DFT results

DFT-PBEsol gives Al2Ag2SeS3 (space group C2) an a of 11.97 Å, a unit-cell edge length b of 5.657 Å, a c-axis length of 5.736 Å, a crystallographic density D_x of 4.304 g/cc, a ⟨d_NN⟩ of 2.339 Å and a cell angle beta (conventional cell) of 117.9 degrees.
DFT-PBEsol gives MnNi5 intermetallic (space group P-62m) (-0.75% biaxial strain in the (0001) plane) an a of 4.252 Å, a c-axis length of 4.043 Å, a crystallographic density D_x of 9.142 g/cc, a ⟨d_NN⟩ of 2.442 Å, a minimum distance from Ni to its nearest neighbors of 2.429 Å and a maximum distance from Ni to its first-shell neighbors of 2.506 Å.
DFT-r2SCAN gives CdZnO2 (cadmium zinc oxide) (space group I4_1/amd) an a of 4.580 Å, a c-axis length of 8.827 Å, a crystallographic density D_x of 7.526 g/cc and a ⟨d_NN⟩ of 2.096 Å.
DFT-PBEsol gives BiFe2SbO8 (space group Immm) an a of 6.355 Å, a unit-cell edge length b of 6.455 Å, a c-axis length of 6.520 Å, a crystallographic density D_x of 7.082 g/cc and a ⟨d_NN⟩ of 1.927 Å.
DFT-r2SCAN gives Cd5OTe4 (space group I-4m2) an a of 4.488 Å, a c-axis length of 29.94 Å, a crystallographic density D_x of 5.993 g/cc, a ⟨d_NN⟩ of 2.672 Å, a minimum distance from Cd to its nearest neighbors of 2.330 Å and a maximum distance from Cd to its first-shell neighbors of 2.821 Å.
r²SCAN+rVV10 gives KNiRhCl6 (potassium nickel rhodium chloride) (space group P-31m) an a of 6.176 Å, a c-axis length of 13.41 Å, a crystallographic density D_x of 3.098 g/cc and a ⟨d_NN⟩ of 2.428 Å.
DFT-r2SCAN gives Pd6InSb (space group P4/mmm) an a of 5.673 Å, a c-axis length of 4.003 Å, a crystallographic density D_x of 11.28 g/cc and a ⟨d_NN⟩ of 2.832 Å.
DFT-HSE06 predicts that RuIn3 (space group P42/mnm) has an a of 7.007 Å, a c-axis length of 7.267 Å, a crystallographic density D_x of 8.295 g/cc, a ⟨d_NN⟩ of 2.664 Å, a minimum distance from In to its nearest neighbors of 2.649 Å and a maximum distance from In to its first-shell neighbors of 2.774 Å. Experimentally, it has a = 6.995, c = 7.236 Å (powder X-ray diffraction).